r²SCAN predicts that tetragonal RhSe2 (rhodium diselenide) [No. 136] has a volume of 21 Å³/atom. Experimentally, RhSe2 (Pa-3) has a volume of 17.84 Å³/atom (diffraction).

PBE predicts that zinc blende cadmium telluride [No. 216] (at a pressure of 3 GPa) has a volume of 34 Å³/atom. When CdTe (F-43m) at ambient pressure is measured, the volume is 34.01 Å³/atom (diffraction).

Vashishta (force field) gives zinc blende indium phosphide (biaxial ε∥ = +2%, (111) plane) a volume of 26 Å³/atom. As measured, unstrained InP (F-43m) has a volume of 25.03 Å³/atom (diffraction).

PBEsol gives Sc2GaN3 [I4/mmm] a volume of 11 Å³/atom.

PET-MAD-S 1.6 (machine-learned potential) gives cubic K2Te (potassium telluride) [No. 225] a volume of 45 Å³/atom. As measured, it has a volume of 46.50 Å³/atom (diffraction).

PET-MAD-S 1.6 (machine-learned potential) gives trigonal SnCuPdSb [No. 156] a volume of 20 Å³/atom.

RPBE gives γ-titanium aluminide a volume of 17 Å³/atom.

PBE+D3(BJ) predicts that cubic BAs [F-43m] (-1.5% biaxial strain in the (001) plane) has a volume of 13 Å³/atom. Measurements on unstrained BAs (F-43m) find a volume of 13.63 Å³/atom (diffraction).

SCAN predicts that α-germanium telluride has a volume of 26 Å³/atom. In the lab, GeTe (Fm-3m) shows a volume of 27.27 Å³/atom (diffraction).

SevenNet-0 (machine-learned potential) gives L11 CuPt a volume of 14 Å³/atom.

LDA gives cubic Li (lithium) [No. 229] a volume of 19 Å³/atom. When Li (Im-3m) is measured, the volume is 21.61 Å³/atom (293 K, diffraction).

LAK predicts that BeTe [F-43m] (-0.8% biaxial strain in the (001) plane) has a volume of 23 Å³/atom.